SevenNet-l3i5 (machine-learned potential) run on Zr4CN3 in Amm2 finished: bulk modulus = 237 GPa
r²SCAN run on NiAlGe in F-43m, no. 216, at 16 GPa (remark: without LO-TO splitting) finished: highest zone-center phonon = 349 cm-1
LDA run on RhCu2Al4 in Cmmm, no. 65 finished: lowest optical phonon at the zone centre (negative if imaginary) = 99.00 cm⁻¹
PET-OMat-S+D3(BJ) (machine-learned potential) run on Ba2LaRuO6 in R-3, no. 148, +1% uniaxial strain along [0001] (remark: not the ground state; without LO-TO splitting) finished: highest zone-center phonon = 721 cm-1
BEEF-vdW run on LiSnAs in R-3m finished: volume = 23.6 Å³/atom
PET-OMat-S (machine-learned potential) run on Ga2AlP3 in I-4m2, +0.75% biaxial strain in the (001) plane finished: volume = 21.0 Å³/atom
r²SCAN+rVV10 run on CuSnGe2O6 in R3, no. 146 finished: density = 6.245 g/cm³, mean distance to the nearest neighbour = 1.920 Å, lattice constant a = 5.036 Å, lattice constant c = 15.38 Å, mean distance from the Cu site to its 3 nearest neighbours = 1.972 Å
PBEsol run on Mg2CdZn2O5 in Imm2, no. 44 finished: volume = 12.6 Å³/atom
HSE06 run on LiRuF6 in P312, no. 149, +1% biaxial strain in the (11-20) plane finished: lattice constant a = 4.984 Å, lattice constant c = 4.703 Å, density = 3.674 g/cm³, mean distance to the nearest neighbour = 1.886 Å, shortest distance from Ru to its first shell of neighbours = 1.856 Å, longest distance from Ru to its first shell of neighbours = 1.857 Å
HSE06 run on LiCd2InS4 in I-42m, no. 121 finished: lowest optical phonon at the zone centre (negative if imaginary) = 67.44 cm⁻¹
HSE06 run on SnGe3 in Cm finished: calculated band gap = 0.00 eV
SevenNet-l3i5 (machine-learned potential) run on Cu2PS4 in I-42m, no. 121, -1.2% biaxial strain in the (001) plane finished: lowest optical phonon at the zone centre (negative if imaginary) = 67.80 cm⁻¹
HSE06 run on ZrAgAl in I4mm finished: calculated band gap = 0.00 eV
r²SCAN run on 3R-NbSe2 in R3m, no. 160, -1% uniaxial strain along [11-20] finished: density of states within about 0.2 eV of the Fermi level = 0.904 states/eV per atom, mean Fermi velocity = 2.381 10⁵ m/s
HSE06 run on Cu3BiS4 in P-43m finished: Poisson's ratio (Hill average) = 0.336, longitudinal speed of sound in a polycrystal = 4.396 km/s, transverse speed of sound in a polycrystal = 2.184 km/s, elastic Debye temperature = 267.3 K
PBEsol run on BaMg4Ge2Si in P4/mmm, no. 123 finished: volume = 22.9 Å³/atom
MACE-MPA-0 (machine-learned potential) run on NbRuB in P-62m finished: bulk modulus = 279 GPa
GFN1-xTB (tight binding) run on α-GaN, +1% biaxial strain in the (10-10) plane finished: volume = 13.1 Å³/atom [observed: unstrained GaN (P63mc): volume = 11.52 Å³/atom (diffraction)]
MACE-MPA-0+D3(BJ) (machine-learned potential) run on AuBiOSe in P4/nmm finished: lowest optical phonon at the zone centre (negative if imaginary) = -45.16 cm⁻¹
PET-OMAD-S (machine-learned potential) run on CsCl-type VRu finished: formation energy = -0.23 eV/atom
HISS+SOC run on CaPbSeO6 in P312 (remark: doubtful) finished: hole mass (harmonic mean over directions) = 5.316 m_e
HSE03 run on TaGeP in P4/nmm, no. 129 finished: volume = 15.8 Å³/atom
LDA run on CuAu-ordered CuAlSe2 in P-4m2, no. 115, -1.6% uniaxial strain along [110] (remark: without LO-TO splitting) finished: highest zone-center phonon = 381 cm-1
PET-OMat-S (machine-learned potential) run on VCo3Al2 in P4/mmm, -1.2% uniaxial strain along [001] finished: energy relative to the unstrained cell = 0.668 meV/atom, uniaxial stress, positive in tension = -1.586 GPa